First-principles data

formula & space group & case & method & remark & result & measured \\
\hline
CdBr2 & - & neutral Br vacancy in a sheet, 36-atom cell & PBE & - & z$_{max}$ − z$_{min}$ of the atomic positions 3.292 Å; avg. 1NN radial relaxation around the defect (+ outward, − inward) 0.012 Å; maximum displacement of a host atom from its unrelaxed position 0.149 Å & - \\
1T-SnSSe & - & - & rev-vdW-DF2 & - & hole effective mass (harmonic mean over directions) 0.787 m₀ & - \\
(100)-oriented CaC2-type lutetium dicarbide surface & - & 8.8 Å slab & r2SCAN & - & N(E) within ~0.2 eV of E$_{F}$ 0.309 states/eV per atom & - \\
Ti$_{3}$HfN$_{4}$ & C2/m, no. 12 & - & PBE & - & N(E) within ~0.4 eV of E$_{F}$ 0.405 states/eV per atom & - \\
Mg2GeSiO6 & R3 & neutral Mg-on-Ge antisite, 40-atom cell, from the pure elements & MACE-MPA-0 (machine-learned potential) & - & E$_{f}$ 1.31 eV & - \\
2H epsilon-gallium monoselenide & - & Si$_\text{Ga}$ (site 2 of 2), site fraction 1/16 & r2SCAN+D3(BJ) & doubtful: the moment doesn't fit the electron count, so bands are partly filled on this k-mesh & M$_{tot}$ per cell 0.772 μB; largest local spin magnetic moment μ$_{spin}$ 0.063 μB & - \\
CsSbP$_{2}$O$_{8}$ & P$\bar{3}$, no. 147 & - & PBE0 & - & calculated maximum gap around the Fermi energy 5.937 eV; calculated energy separation between the highest filled and lowest empty states 5.937 eV & - \\
CaSrF$_{4}$ & P4/mmm, no. 123 & Lu$_\text{Ca}$, site fraction 1/4 & PBE & - & a-axis lattice constant 4.021 Å; lattice parameter c 5.778 Å; average nearest-neighbor distance at the 8-coordinate dopant site 2.295 Å; ΔV/V (per-atom volumes) 1.286 % & - \\
AgO$_{4}$I & I$\bar{4}$2m, no. 121 & S$_\text{I}$, site fraction 1/4 & PBE+D3(BJ) & - & calculated maximum gap around the Fermi energy 2.019 eV; calculated energy separation between the highest filled and lowest empty states 0.000 eV & undoped AgO4I (I41/a): band gap = 1.69 eV (direct) \\
SnSi$_{3}$ & P$\bar{4}$m2, no. 115 & In$_\text{Sn}$, dopant: In, 25% & r2SCAN & - & calculated energy separation between the highest filled and lowest empty states 0.000 eV & - \\
NiCoMn & P3m1, no. 156 & - & MACE-MPA-0 (machine-learned potential) & - & lowest Γ-point phonon frequency excluding acoustic modes (imaginary reported as negative) 97.35 cm^-1 & - \\
ZrNCl & R-3m & sheet, 2 layers & HSEsol & - & calculated minimum direct energy gap 3.209 eV & bulk ZrNCl (R-3m): smallest direct gap = 3.4 eV (at an unstated temperature, by optical absorption) \\
aluminum orthoniobate (AlNbO$_{4}$) & Pbcn, no. 60 & Sn$_\text{Al}$, site fraction 1/8 & r2SCAN & - & M$_{tot}$ per cell 1 μB; largest local spin magnetic moment μ$_{spin}$ 0.353 μB & - \\
VHfS$_{4}$ & C2/m, no. 12 & - & r2SCAN & - & net magnetic moment μ 0.17 μB per atom & - \\
(001)-oriented α-cristobalite silicon(IV) oxide surface & - & 6.8 Å slab & HSE06@PBE & - & electron affinity 3.68 eV & SiO2 (amorphous): electron affinity = 0.9 eV (300 K, approximate) \\
dinickel boride (Ni$_{2}$B) & I4/mcm, no. 140 & (100) facet, 9.9 Å slab & PBE & - & surface energy γ 2.64 J/m² & - \\